U₂AsSe in C2/c, No. 15
functional: r²SCAN+rVV10
cell volume per atom: 24.9 Å³ per atom

KBeP in P63/mmc
functional: r²SCAN+rVV10
cell volume per atom: 20.6 Å³ per atom

wurtzite CdSe in P6₃mc, No. 186
functional: r²SCAN+rVV10
cell volume per atom: 28.4 Å³ per atom
expt.: volume 28.05 Å³/atom (diffraction)

WTc₂O₆ in P4₂/mnm, No. 136
functional: r²SCAN
cell volume per atom: 10.9 Å³ per atom

GdNb₂B₂H₄ in Cmmm, No. 65
functional: r²SCAN
cell volume per atom: 9.3 Å³ per atom

MgMn₃Te₄ in Pmma, No. 51
functional: r²SCAN+rVV10
cell volume per atom: 24.6 Å³ per atom

NpTe in Fm3̄m, No. 225
functional: r²SCAN+rVV10
cell volume per atom: 30.8 Å³ per atom

Cs2AgSbF6 in P4/nmm, no spin
functional: r²SCAN+rVV10
cell volume per atom: 19.8 Å³ per atom

Cs₃Li₂Tl₃Br₁₂ in P4̄m2, No. 115
functional: r²SCAN+rVV10
cell volume per atom: 31.9 Å³ per atom

Co2MnGe in Fm-3m
functional: PBE
cell volume per atom: 11.8 Å³ per atom

NaTl₂CuS₂ in P4̄m2, No. 115
functional: r²SCAN
cell volume per atom: 23.0 Å³ per atom

KMn₂Se₂ in Fmmm, No. 69
functional: r²SCAN
cell volume per atom: 23.3 Å³ per atom

3R-AgInO₂
functional: HSE06
cell volume per atom: 14.8 Å³ per atom
expt.: volume 14.63 Å³/atom (diffraction)

ZrFe₃CoP₂ in Amm2, No. 38
functional: r²SCAN
cell volume per atom: 12.6 Å³ per atom

NdRh₆InB₂ in P4/mmm, No. 123
functional: r²SCAN
cell volume per atom: 14.5 Å³ per atom

KSiBO4 in I-4
functional: r²SCAN
cell volume per atom: 12.3 Å³ per atom